{"compound": "W3NbS6Se2", "space_group": "#156", "system": "substitutional P on the Se site (site 2 of 2), sublattice concentration 1/8", "method": "MGGAC", "N(E) within ~0.4 eV of E_F [states/eV per atom]": 0.277}
{"compound": "Pt2Sn3", "space_group": "R-3c", "system": "(10-11) surface, 5.6 Å film", "method": "r2SCAN", "average nearest-neighbor distance ⟨d_NN⟩ [Å]": 2.642, "geometric slab thickness excluding atomic radii [Å]": 3.056, "minimum atomic pair distance r_min [Å]": 2.614}
{"compound": "AlAu8Pd2(100)", "space_group": "#12", "system": "slab thickness = 13.8 Å", "method": "PBEsol", "N(E) within ~0.2 eV of E_F [states/eV per atom]": 0.371}
{"compound": "Th3P4-type La3Te4", "system": "substitutional Br on the Te site, sublattice concentration 1/16", "method": "AM05", "remark": "doubtful: it includes the strain energy of another functional's geometry", "energy of substitution [eV]": 0.0}
{"compound": "InTi2N", "space_group": "#194", "system": "substitutional Sn on the In site, sublattice concentration 1/8", "method": "r2SCAN", "energy of substitution [eV]": 0.1}
{"compound": "Fr3Cu3As2", "space_group": "R-3m", "system": "neutral Cu vacancy, 32-atom cell", "method": "r2SCAN", "average outward displacement of the defect's nearest neighbors [Å]": -0.014, "displacement d_max of the most displaced host atom [Å]": 0.423}
{"compound": "GaNb2C MAX phase", "method": "r2SCAN", "V/N [Å³/atom]": 14}
{"compound": "Ga3NP2(100)", "space_group": "#119", "system": "slab thickness = 3.6 Å", "method": "PBEsol", "calculated E_g (direct) [eV]": 0.960}
{"compound": "SrGe2O5", "space_group": "#15", "system": "substitutional In on the Ge site (6-fold site), sublattice concentration 1/8", "method": "r2SCAN+D3(BJ)", "total spin moment per cell [μ_B]": 1, "largest local spin magnetic moment μ_spin [μ_B]": 0.266}
{"compound": "Al12W2NbTi", "space_group": "#47", "system": "neutral W monovacancy, simulation box of 32 atoms", "method": "r2SCAN", "N(E) within ~0.4 eV of E_F [states/eV per atom]": 0.249}
{"compound": "AlGa3NAs3", "space_group": "#25", "method": "PBEsol", "N(E) within ~0.4 eV of E_F [states/eV per atom]": 0.047}
{"compound": "LuFrSe2(11-20)", "space_group": "#166", "system": "slab thickness = 4.1 Å", "method": "PBEsol", "E_vac − E_CBM [eV]": 2.5}
{"compound": "AuAl", "space_group": "P-31m", "system": "Tl substituting for Al, 1 in 18", "method": "PBEsol", "energy of substitution [eV]": 1.6}
{"compound": "V2O5", "space_group": "#12", "method": "PET-MAD-S 1.6+D3(BJ) (machine-learned potential)", "V/N [Å³/atom]": 13, "experimental value": "volume 12.42 Å³/atom (diffraction)"}
{"compound": "La2FeGe4", "space_group": "Amm2", "system": "(110) surface, 7.6 Å film", "method": "PBEsol", "remark": "doubtful", "work function φ [eV]": 3.5}
{"compound": "ZrHfCGe", "space_group": "#187", "system": "neutral Zr on the Hf site, simulation box of 32 atoms", "method": "HSE06", "N(E) within ~0.4 eV of E_F [states/eV per atom]": 0.309}
{"compound": "TaHf2TiSe8", "space_group": "#10", "system": "substitutional Te on the Se site (site 2 of 4), sublattice concentration 1/16", "method": "r2SCAN+D3(BJ)", "cell length a [Å]": 6.327, "b lattice parameter [Å]": 3.652, "c-axis lattice parameter [Å]": 12.46, "mean dopant–neighbour distance over the 3 closest atoms [Å]": 2.800, "change in average atomic volume [%]": 1.665}
{"compound": "CuRuYLa", "system": "thin (110)-oriented layer, ~7 Å thick, outermost Cu replaced by Au", "method": "vdW-DF", "work function φ [eV]": 2.8}
{"compound": "Au4Pd2Ca(101)", "space_group": "#139", "system": "slab thickness = 8.4 Å", "method": "r2SCAN", "remark": "doubtful", "N(E) within ~0.2 eV of E_F [states/eV per atom]": 0.333}
{"compound": "Sn6Au3NiPd2(110)", "space_group": "#12", "system": "slab thickness = 12.1 Å", "method": "r2SCAN", "N(E) within ~0.2 eV of E_F [states/eV per atom]": 0.491}
{"compound": "PtW", "space_group": "#51", "method": "BLYP", "calculated VBM–CBM gap [eV]": 0.0}
{"compound": "RhTa5", "space_group": "#123", "method": "PBEsol+DMFT", "largest local d moment surviving at long times in the paramagnet [μ_B]": 0.042, "maximum equal-time d-shell moment [μ_B]": 1.257, "QP mass enhancement": 1.013}
{"compound": "NbZr5B5", "space_group": "#12", "method": "HSE03", "V/N [Å³/atom]": 15}
{"compound": "Ga9Cu2Ca3", "space_group": "#12", "system": "neutral Ga monovacancy (6-fold site), 28-atom cell, μ_i = μ_i(pure element)", "method": "r2SCAN+D3(BJ)", "formation energy [eV]": 1.3}
{"compound": "AuNiTe4", "space_group": "#10", "method": "HSEsol", "N(E) within ~0.4 eV of E_F [states/eV per atom]": 0.421}
{"compound": "Al2Ni2PtRu(110)", "space_group": "#99", "system": "slab thickness = 7.9 Å", "method": "PBEsol", "N(E) within ~0.2 eV of E_F [states/eV per atom]": 0.764}
{"compound": "Pd3Ir(100)", "space_group": "#139", "system": "slab thickness = 7.8 Å", "method": "HSE06", "N(E) within ~0.2 eV of E_F [states/eV per atom]": 0.781}
{"compound": "Pd8W", "space_group": "#139", "method": "SG4", "remark": "doubtful: it includes the strain energy of another functional's geometry", "E_form [eV/atom]": -0.1}
{"compound": "AlAuS2(110)", "space_group": "#13", "system": "slab thickness = 15.7 Å", "method": "optPBE-vdW", "E_vac − E_CBM [eV]": 5.2}
{"compound": "Al3Cu3Ni(11-20)", "space_group": "#160", "system": "slab thickness = 6.7 Å", "method": "optPBE-vdW", "remark": "doubtful: it includes the strain energy of another functional's geometry", "E_surf [J/m²]": 1.3}
{"compound": "Pt2Pd8Sn", "space_group": "C2/m", "method": "PBEsol", "bulk modulus B [GPa]": 211}
{"compound": "Cu2WTi3", "space_group": "#123", "system": "substitutional Pd on the Cu site, Pd doping level: 6.25%", "method": "r2SCAN", "N(E) within ~0.4 eV of E_F [states/eV per atom]": 1.072}